Computed values

DFT (PBEsol) gives Ge substituting for S in SnS2 [I41/amd] (1 in 16) (remark: doubtful) a total spin magnetic moment of the cell of 0.111 μ_B and a largest atomic spin magnetic moment of 0.030 μ_B.
WC gives a neutral P-site vacancy (next to 6 Co and 3 Sc) in ScCoP [P31m, no. 157] (27 atoms per supercell, pure elements as reference) (remark: doubtful: it includes the strain energy of another functional's geometry) a ΔE_f of 3.4 eV.
DFT (PBEsol) predicts that Sb at the Pt position in a sheet of HfSnPtS6 (substitution level 1/4) (remark: doubtful) has a total spin magnetic moment of the cell of 0.500 μ_B and a largest atomic spin magnetic moment of 0.070 μ_B.
hybrid DFT (HSE06) gives a neutral Hf-on-Al antisite in HfPt5Al [P4/mmm, no. 123] (28-site supercell) an electronic density of states near the Fermi level (within about 0.4 eV) of 0.190 states/eV per atom.
vdW-DF3-opt1 gives RhPt4Pd7 [P-3m1] an electronic density of states near the Fermi level (within about 0.4 eV) of 1.666 states/eV per atom.
WC gives a (11-20) film of BaAlSnH (about 11 Å thick (on the ordered crystal's own axes), with F for the outermost H) an ionization energy of 3.7 eV.
mBEEF predicts that tetragonal platinum(II) sulfide has a calculated widest band gap in the vicinity of the Fermi level of 0.630 eV and a calculated HOMO-LUMO energy gap ΔE_HL of 0.630 eV. In experiments on it, the optical gap is 1.4 eV (at an unstated temperature, by diffuse reflectance).
r²SCAN+rVV10+SOC gives the ordered PbS0.5Te0.5 (11-20) surface [R3m, no. 160] (8.5 Å thin film) a calculated bandgap of 1.3 eV.
hybrid DFT (HSE06) predicts that the Hf2ZnC (10-10) surface [P6_3/mmc, no. 194] (14.0 Å thin film) has an electronic density of states near the Fermi level (within about 0.2 eV) of 0.436 states/eV per atom.
HISS predicts that the Ba2HfSe4 (100) surface [I4/mmm, no. 139] (5.1 Å thin film) has an electron affinity of 2.7 eV.
hybrid DFT (HSE06) predicts that the K2Pd3Se4 (110) surface [Fmmm, no. 69] (8.2 Å thin film) has an E_vac − E_F of 4.8 eV.
DFT (PBEsol) predicts that Ag3Cu [P-6m2, no. 187] (remark: doubtful) has an electronic density of states near the Fermi level (within about 0.4 eV) of 0.303 states/eV per atom.
PET-MAD-S 1.6 (machine-learned potential) gives LaPd3Ge [Imma, no. 74] a volume per atom of 20 A^3/atom.
hybrid DFT (HSE06) predicts that Pt substituting for Cu in PdCu2In [P4/mmm] (1 in 16) has an electronic density of states near the Fermi level (within about 0.4 eV) of 0.285 states/eV per atom.
DFT (r2SCAN) gives Ta at the In position in CuAu-ordered copper indium sulfide [P-4m2, no. 115] (substitution level 1/8) a ΔE_sub of 1.1 eV.
DFT-LDA gives MgY3Ni8 [Cm] an electronic density of states near the Fermi level (within about 0.4 eV) of 0.810 states/eV per atom.